Calculated properties

formula	space group	case	functional	calculated band gap [eV]	experiment
Y3GaO6	Cmc21	-	DD-r2SCANH	6.48	band gap = 5.49 eV (powder, UV-visible absorption)
Pt₂ZrS₃Te₃	P3m1	-	DFT (LDA)	0.00	-
CuAg3Mo2Te8	F222	+2% biaxial strain in the (010) plane, other dimensions held	GW (G0W0 from r2SCAN)	0.86	-
Si₅H₁₀N₂Te₂	C2/c	pressure: 6 GPa	rVV10	1.87	-
VIn3O6	R3	spins alternating (0001) planes	DFT-r2SCAN	0.00	-
BaAl₂O₄	P6₃22	+2.4% (0001) biaxial strain	PBE0	6.08	BaAl2O4 (P63): optical gap = 6.5 eV (roughly, at 10 K, by ultraviolet excitation spectroscopy, on a powder)
Al₅As₂Sb₃	R3̄m	-	DFT (LDA)	0.00	-
WMoRuCo	Pmm2	-	DFT (LDA)	0.00	-
BaCaNb2O6	P4/mmm	-	DFT-r2SCAN	0.00	-
Pt₃ZrTeSe₇	P3m1	uniaxial strain ε = +3% along [112̄0]	HSE06+D3(BJ)	0.00	-
Ga4AlInN6	Cmmm	+1.6% uniaxial strain along [001], other dimensions held	GW (G0W0 from r2SCAN)	1.28	-
MgVF6	C2/m	-	DFT-HSE06	3.01	-